Crystal, Space group, Case, Theory, Result, lab value
cubic CsKAgScCl₆, No. 216, -, r2SCAN, unit-cell parameter a 10.39 Å, -
In3GaSe3S, P3m1, "Pb substituting for Ga, 1 in 4", r²SCAN+D3(BJ), unit-cell parameter a 3.960 Å; lattice constant c 16.63 Å; average distance from the impurity site to the 4 nearest atoms 2.834 Å; volume change per atom 2.452 %, -
trirutile MgBi₂O₆, -, -, r2SCAN, unit-cell parameter a 4.843 Å; lattice constant c 9.760 Å; mass per unit volume 7.809 g/cm³; average nearest-neighbor distance 2.087 Å; average nearest-neighbor distance around Bi (CN = 6) 2.106 Å, "a = 4.826, c = 9.719 Å (powder)"
beta-Ga₂O₃, -, -, PBEsol, unit-cell parameter a 12.28 Å; cell length b 3.050 Å; lattice constant c 5.814 Å; interaxial angle β in the conventional cell 103.7 degrees, "a = 4.982, c = 13.433 Å (298 K, on the paper's own axes)"
monoclinic Si₅C₃Ge₂, No. 5, -, PBEsol, unit-cell parameter a 10.59 Å; cell length b 4.826 Å; lattice constant c 7.549 Å; mass per unit volume 3.844 g/cm³; average nearest-neighbor distance 2.011 Å; interaxial angle β in the conventional cell 133.9 degrees, -
trigonal SnSi₃C₂Ge₂, No. 156, -, PBE, unit-cell parameter a 3.644 Å; lattice constant c 12.11 Å; mass per unit volume 4.439 g/cm³; average nearest-neighbor distance 2.080 Å; shortest interatomic distance d_min 1.889 Å, -
hexagonal LaH₂F, No. 191, "oxygen-for-hydrogen substitution, 6.25% O", PBEsol, unit-cell parameter a 4.155 Å; lattice constant c 4.613 Å; average distance from the impurity site to the 6 nearest atoms 2.389 Å; volume change per atom 0.886 %, -
monoclinic Sc₂GeSiO₇, No. 8, "nitrogen-for-oxygen substitution (site 3 of 5), 7.14% N", r2SCAN, unit-cell parameter a 6.587 Å; cell length b 8.651 Å; lattice constant c 4.844 Å; average distance from the impurity site to the 2 nearest atoms 1.726 Å; volume change per atom 1.159 %, -